Computed values

Compound	Space group	Functional	Remark	Bulk/shear modulus ratio	Speed of longitudinal sound waves [km s⁻¹]	Sound velocity vT (shear mode) [km s⁻¹]	Average sound velocity [km s⁻¹]	Debye temperature [K]	Amorphous limit of the lattice thermal conductivity [W/m-K]	expt.
Cs2Cr(NO3)5	P3221	r²SCAN+U	-	2.46	2.65	1.36	1.52	181	0.48	-
Sr4Ir6O19	I23	r²SCAN	-	3.01	4.62	2.22	2.49	310	0.88	-
YMg5Ag6	P2/m	r²SCAN	metallic, and in good metals electrons carry most of the heat	2.68	4.10	2.05	2.29	255	0.64	-
SrN	C2/m	r²SCAN	-	1.52	4.53	2.69	2.97	319	0.72	-
GaLa12Si5	Immm, no. 71	r²SCAN	metallic, and in good metals electrons carry most of the heat	2.01	3.52	1.93	2.15	205	0.42	-
RuNi2Na3O6	C2/m, no. 12	r²SCAN+U	-	1.67	6.60	3.81	4.23	575	1.6	-
Bi5HfLa3	P6_3/mcm, no. 193	r²SCAN+rVV10	metallic, and in good metals electrons carry most of the heat	1.85	3.22	1.80	2.01	192	0.39	-
FeMnSi2O6	C2/c, no. 15	r²SCAN+U	-	1.88	6.39	3.56	3.97	523	1.5	-
Cu8NiCa3	R-3m, no. 166	r²SCAN	metallic, and in good metals electrons carry most of the heat	2.71	4.68	2.33	2.61	311	0.83	-
Ti3AgSe6	R-3, no. 148	r²SCAN	metallic, and in good metals electrons carry most of the heat	1.86	3.79	2.12	2.36	249	0.56	-
GaFe2YC	Cmcm, no. 63	r²SCAN	metallic, and in good metals electrons carry most of the heat	2.23	5.55	2.94	3.29	403	1.1	-
CuInCr4S8	F-43m	r²SCAN	-	2.24	5.92	3.13	3.50	396	0.98	-
CuAu-type copper indium diselenide	-	r²SCAN+rVV10	-	2.85	4.07	1.99	2.23	230	0.54	CuInSe2 (I-42d): mean speed of sound 2.229 km/s (polycrystal, 295 K, ultrasonic pulse-echo); CuInSe2 (chalcopyrite, I-42d): Debye temperature 222 K (calorimetric, 0 K value, low-temperature specific heat); CuInSe2 (diamond-like, I-42d): longitudinal speed of sound 3.77 km/s (literature experiment), transverse speed of sound 2.1 km/s (literature experiment)
GaAsO4 (gallium arsenate)	I-4, no. 82	r²SCAN	-	1.62	3.58	2.08	2.31	272	0.67	-
Ag5PtSc6	Immm, no. 71	r²SCAN	metallic, and in good metals electrons carry most of the heat	2.74	4.50	2.23	2.50	277	0.69	-
Al4Zn4Ag3	P-1, no. 2	r²SCAN	metallic, and in good metals electrons carry most of the heat	4.19	4.23	1.80	2.03	242	0.69	-
CuIr2Sr2	Immm, no. 71	r²SCAN	metallic, and in good metals electrons carry most of the heat	2.30	3.89	2.04	2.28	241	0.56	-
MoZrB2	Amm2, no. 38	r²SCAN	metallic, and in good metals electrons carry most of the heat	1.34	8.04	4.92	5.43	712	1.9	-
C12H10Cu3N36O2	P-1, no. 2	r²SCAN+rVV10	-	2.19	5.30	2.83	3.16	440	1.3	-
BaHfV2O8	P-3m1	r²SCAN	-	2.29	4.98	2.62	2.93	342	0.87	-
Sm2Ti2O7	Fd-3m	r²SCAN	-	1.88	7.40	4.12	4.59	594	1.6	-
PtP2O6F2	P-3, no. 147	r²SCAN+rVV10	-	1.22	3.93	2.46	2.71	349	0.92	-
Pr3NS3	Pnma, no. 62	r²SCAN	-	1.83	4.30	2.42	2.69	278	0.61	-
Sr3(BO3)As	P63/mmc	r²SCAN	-	1.46	5.22	3.12	3.45	381	0.88	-